DFT results

Calculations on monoclinic W2VGe2Si4 in No. 12 with PET-OMAD-S (machine-learned potential) yield a volume of 13.6 Å³ per atom. Calculations on monoclinic YAl2BN4 in No. 8 (at 6 gigapascals) with r2SCAN meta-GGA yield a volume of 9.5 Å³ per atom. With DFT (PBE), we obtain for rhombohedral ordered Ta0.4Nb0.6C in No. 166 (biaxially strained by +0.5% in the (0001) plane) a volume of 11.3 Å³ per atom. Calculations on monoclinic ScInGa2O6 in No. 8 with MACE-MPA-0 (machine-learned potential) (remark: doubtful: it relaxed to a cell whose proportions differ from the given one's by over 8%) yield a volume of 12.4 Å³ per atom. With r2SCAN meta-GGA, we obtain for berthierite (FeSb2S4) (-1.6% strain applied along the [100] axis) (remark: doubtful) a volume of 20.3 Å³ per atom. Experiment gives unstrained FeSb2S4 (Pnma) a volume of 21.77 Å³/atom (diffraction). With PET-OMat-S (machine-learned potential), we obtain for orthorhombic FeCoB2 in No. 26 (biaxially strained by -1.2% in the (001) plane) a volume of 7.7 Å³ per atom. With GFN1-xTB (tight binding), we obtain for beta-silicon nitride (biaxially strained by +0.5% in the (0001) plane) a volume of 11.4 Å³ per atom. In experiments on unstrained Si3N4 (P63/m), the volume is 10.42 Å³/atom (diffraction). With MACE-MPA-0 (machine-learned potential), we obtain for orthorhombic ordered Sr3Si0.5Ge0.5O in No. 44 a volume of 25.7 Å³ per atom. Calculations on orthorhombic In3P2Sb in No. 44 with DFT (PBEsol) yield a volume of 28.2 Å³ per atom. With PET-OMAD-S (machine-learned potential), we obtain for cubic TiTaRuCu in No. 216 a volume of 14.7 Å³ per atom. Calculations on K2AgInF6 in Fm-3m with DFT (PBEsol) yield a volume of 17.3 Å³ per atom. With PET-OMat-S (machine-learned potential), we obtain for PtNi3Ge4 in Cmmm (at 6 GPa) a volume of 13.4 Å³ per atom. With DFT-LDA, we obtain for omega-phase titanium a volume of 15.8 Å³ per atom. Measurements on Ti (P63/mmc) find a volume of 17.66 Å³/atom (diffraction). With PET-MAD-S 1.6 (machine-learned potential), we obtain for PbFCl-type SrFCl (biaxially strained by -1.2% in the (001) plane) a volume of 19.7 Å³ per atom. In experiments on unstrained SrFCl (P4/nmm), the volume is 19.74 Å³/atom (diffraction). Calculations on tetragonal ordered InP0.5As0.5 in No. 115 (+1.5% strain applied along the [001] axis) with PET-OMat-S (machine-learned potential) yield a volume of 28.2 Å³ per atom. Calculations on rhombohedral cadmium metagermanate (CdGeO3) in No. 167 (biaxially strained by -2% in the (0001) plane) with MACE-MPA-0 (machine-learned potential) yield a volume of 10.5 Å³ per atom. Experimentally, unstrained CdGeO3 (C2/c) has a volume of 13.41 Å³/atom (diffraction). Calculations on Zr3MoC4 in C2/m (+1.5% uniaxial strain along [001]) with DFT (PBE) yield a volume of 12.4 Å³ per atom. Calculations on Ta in Im-3m with r2SCAN meta-GGA yield a volume of 18.1 Å³ per atom. Experiment gives it a volume of 18.06 Å³/atom (diffraction). With MACE-MPA-0 (machine-learned potential), we obtain for orthorhombic Ni3Cu3Sn2 in No. 25 (biaxially strained by -0.5% in the (001) plane) a volume of 13.5 Å³ per atom. Calculations on orthorhombic Ta2TiC3 in No. 71 with DFT (PBE) yield a volume of 10.9 Å³ per atom. Calculations on GeAs2S2Te2 in Cm with DFT-LDA yield a volume of 24.8 Å³ per atom. Calculations on ZrSiO4 in Cmmm with r2SCAN+D3(BJ)-ATM yield a volume of 10.2 Å³ per atom. Experiment gives ZrSiO4 (I41/amd) a volume of 10.94 Å³/atom (diffraction). With DFT-LDA, we obtain for monoclinic Si2GeC in No. 8 (-1% strain applied along the [010] axis) a volume of 14.5 Å³ per atom. With DFT (PBEsol), we obtain for trigonal Ta4CN in No. 149 (biaxially strained by -1.6% in the (11-20) plane) a volume of 13.1 Å³ per atom.